Calculated properties

At the HSE06 level, a H vacancy defect in C12H18Al2Cl6S2 [C2/c] shows an ε(+1/0) − Ev of 0.10 eV, an Ec − ε(+1/0) of 5.10 eV, an ε(0/-1) − Ev of 4.35 eV and an Ec − ε(0/-1) of 0.84 eV.

According to r²SCAN+rVV10, the (20-1) face of monoclinic VTe2 [C2/m] (terminated by 2 Te over Te) has a work function of 5.18 eV. When VTe2 (P-3m1) is measured, the work function is 4.7 eV (film, 1 layer, (001) face, 300 K, synchrotron photoemission).

At the HSE06 level, La incorporated on the Hg sublattice in MgHg3Se4 [P-43m] shows an ε(+1/0) − Ev of 0.77 eV and an Ec − ε(+1/0) of 0.00 eV.

According to r2SCAN, the (101) surface of LaMg2AuGa [I4mm] (ending in La over Mg) has a work function of 2.52 eV.

At the r2SCAN level, a defect pair of Hf incorporated on the Si sublattice and K in an interstitial position in alpha-quartz SiO2 (remark: the host may rearrange around Hf_Si–K_i(0)) shows a metastable ε(+1/0) − Ev of 5.84 eV.

According to r²SCAN+U, the (103) surface of CsBa2Cr2F11 [I4/mmm] (ending in half a plane of F over 2 F) has a F surface-atom displacement along the outward normal, referenced to the slab center of -0.19 Å.

At the r²SCAN+rVV10 level, the (001) surface of ZnIn2SnSb4 [I-42m] (ending in half a plane of In over 2 Sb) shows a calculated band gap at the surface of 0.11 eV.

According to HSE06, F in an interstitial position in cubic diamond (C) has an ε(+1/0) − Ev of 3.60 eV and an Ec − ε(+1/0) of 1.71 eV.

At the r²SCAN with HSE06 band edges level, antisite Ga on the Cu sublattice in CuBeGaSe3 [Cm] (remark: further charges may be stable) shows an ε(+2/+1) − Ev of 0.98 eV, an Ec − ε(+2/+1) of 0.81 eV, an ε(+1/0) − Ev of 1.02 eV and an Ec − ε(+1/0) of 0.78 eV.

At the r²SCAN+rVV10 level, the (110) face of cristobalite-like GeSe2 [I-42d] (terminated by half a plane of GeSe2 over GeSe2) shows a calculated band gap at the surface of 1.65 eV.

According to HSE06, the (100) face of antiperovskite Ca3BiN (terminated by half a plane of Ca2N over CaBi, from the bulk band edges) has a VBM depth below vacuum of 2.35 eV.

According to r²SCAN+rVV10, ZnTe [F-43m] has a NN Zn–Te separation of 2.63 Å.

At the r2SCAN level, the (10-11) face of AlB2-type ScB2 [P6/mmm] (terminated by B over Sc) shows a specific surface energy of 2.45 J m-2.

According to r²SCAN with HSE06 band edges, antisite Si on the N sublattice in orthorhombic BeSiN2 [Pna21] (4a position with (x, y, z) = (0.08, 0.62, 0.37)) (remark: further charges may be stable) has an ε(0/-1) − Ev of 3.90 eV and an Ec − ε(0/-1) of 2.60 eV.

According to HSE06, a defect pair of O incorporated on the F sublattice and a native F interstitial in fluorite CaF2 (remark: O_F–F_i(-2) is lower with its parts further apart) has a μ_spin(q = -2) of 0 μB.

According to HSE06, Ba incorporated on the K sublattice in K4BeP2 [R-3m] (6c (0, 0, 0.21)) (remark: further charges may be stable) has an ε(+1/0) − Ev of 1.81 eV and an Ec − ε(+1/0) of 0.08 eV.

At the r²SCAN+rVV10 with HSE06 band edges level, an O vacancy defect in ScVTe2O8 [P21/c] (4e Wyckoff site, (x, y, z) = (0.24, 0.57, 0.86)) shows a zero-phonon line for hole capture in charge state +1 of 2.55 eV, a lattice reorganization energy λ (h⁺ capture, initial q = +1) of 1.32 eV, an avg. phonon energy (h⁺ capture at q = +1) of 67 meV, a classical barrier ΔEb for non-radiative hole capture in the +1 charge state of 0.29 eV, a luminescence band maximum for radiative capture of a hole by the defect with charge +1 of 1.23 eV and a PL FWHM (300 K, hole capture, initial charge +1) of 0.76 eV.

According to r2SCAN, the (11-24) surface of BiScMoO6 [P-31c] (ending in O over O and BiScMoO2, from the bulk band edges) has a conduction band minimum below the vacuum level of 5.13 eV.

At the r2SCAN level, a defect pair of Ga incorporated on the In sublattice and Si incorporated on the In sublattice in c-In2O3 shows an ε(+2/+1) − Ev of 0.01 eV.

At the r²SCAN with HSE06 band edges level, N incorporated on the O sublattice in CaO2 [C2/c] shows an ε(+1/0) − Ev of 1.68 eV, an Ec − ε(+1/0) of 3.49 eV, an ε(0/-1) − Ev of 2.85 eV and an Ec − ε(0/-1) of 2.32 eV.

According to r²SCAN+U, the (100) surface of K2NaNiF6 [I4/mmm] (ending in 2 F over K2NaNiF2) has a magnetic moment within the atomic spheres of the uppermost Ni atoms of 0.91 μB.

At the r²SCAN with HSE06 band edges level, Sr on Ag's site in AgZnPO4 [P21/c] (in the growth that favours it most) shows a midgap formation energy of 1.44 eV.

At the r²SCAN+U level, the (112) face of CuNiCr2O8 [C2/m] (terminated by O over 2 O, O and Cr) shows an O surface-atom displacement along the outward normal, referenced to the slab center of 1.07 Å.

According to r2SCAN, the (0001) face of PtZn2Ga [P63/mmc] (terminated by Zn over PtGa) has a Zn surface-atom displacement along the outward normal, referenced to the slab center of -0.27 Å.